tetragonal BaZn2InSn [I-4m2]
functional: DFT-HSE06
density of states N(E) averaged over approximately EF ± 0.2 eV: 0.286 states/eV per atom

tetragonal Co2FeGa [P4/mmm]
functional: MACE-MPA-0 (machine-learned potential)
V/N: 11.9 Å3/atom
observed: Co2FeGa (Fm-3m): volume = 11.80 Å³/atom (diffraction)

CdHgTe2 [Pmm2]
functional: MACE-MPA-0 (machine-learned potential)
E_form: -0.34 eV per atom

hexagonal HgZnSe2 [P63mc]
functional: DFT-PBEsol
C44: 16.94 GPa
ν (Hill average): 0.347
isotropic aggregate VP: 3.430 km s⁻¹
speed of sound (shear waves, polycrystal): 1.661 km s⁻¹
Debye temperature (elastic): 188.9 K

Al3Ge [Pm-3m]
functional: DFT (LDA)
V/N: 16.2 Å3/atom

trigonal Sn2PtS6 [P-3m1]
functional: rVV10
lowest zone-centre optic mode frequency (negative when imaginary): 25.75 cm^-1

scheelite-type SrMoO4
functional: DFT-PBEsol
max. Γ phonon freq. (computed cell): 887.1 cm^-1

tetragonal Rb2TaSCl5 [I4mm]
functional: WC
calculated minimum direct energy gap: 2.316 eV

tetragonal YCu2Sn [I4/mmm], with the lattice vectors of YRh2Sn
functional: DFT-r2SCAN
(ρλ)_ab: 13.16 10⁻¹⁶ Ω m²
ρλ figure of merit for c-axis transport: 12.99 10⁻¹⁶ Ω m²

monoclinic BeIn2SnAs2P2 [C2], at 3 gigapascals
functional: DFT-HSE06
V/N: 22.9 Å3/atom

tetragonal LuCu2O4 [I41/a]
functional: HISS
calculated energy gap: 0.00 eV

PtP2 [C2/c]
functional: DFT-r2SCAN
mean distance between the platinum site and the 4 closest atoms: 2.334 Å

BiInSe3 [P21/m]
functional: r2SCAN+D3(BJ)-ATM
V/N: 28.2 Å3/atom

tetragonal Si7C [I-42m], at 5 gigapascals
functional: GFN1-xTB (tight binding)
calculated energy gap: 0.51 eV

hexagonal MoIr3 [P63/mmc], (11-20) plane strained biaxially by +2.4%, remaining dimensions unchanged
functional: WC
density of states N(E) averaged over approximately EF ± 0.2 eV: 0.656 states/eV per atom

cubic VW3 [Fm-3m]
functional: DFT-r2SCAN
bulk resistivity at room temperature: 4.2 uOhm cm

orthorhombic ZrFe3Co2 [Imm2]
functional: MS1
E_form: -0.19 eV per atom

tetragonal Mg2ScSn [P4/mmm], at 4 gigapascals
functional: DFT-PBEsol
density of states N(E) averaged over approximately EF ± 0.2 eV: 0.361 states/eV per atom
⟨vF⟩: 6.491 10⁵ m/s

orthorhombic SrCuH3 [Cmc21]
functional: DFT-r2SCAN
conduction-band effective mass: 0.58 mₑ

orthorhombic Ru3CoNi2 [Pmmm], with the lattice vectors of Fe3CoNi2
functional: DFT-PBEsol
mean NN distance: 2.470 Å
mean distance between the ruthenium site and the 12 closest atoms: 2.479 Å

tetragonal CsRbTe [P4/nmm], (001) in-plane biaxial strain of +1.5%
functional: DFT-r2SCAN
static k value: 5.9

Rb2AgAuTe2 [P-6m2]
functional: DFT-HSE06
E_form: -0.76 eV per atom

Ga3AlPAs3 [Amm2]
functional: DFT-PBEsol
lowest zone-centre optic mode frequency (negative when imaginary): 59.25 cm^-1
orientation-averaged phonon thermal conductivity at room temperature: 32.31 W/m-K
mean phonon thermal conductivity κph at room temperature, excluding phonon-isotope scattering: 32.87 W/m-K

trigonal NaScS2 [P-3m1]
functional: SCAN
V/N: 20.3 Å3/atom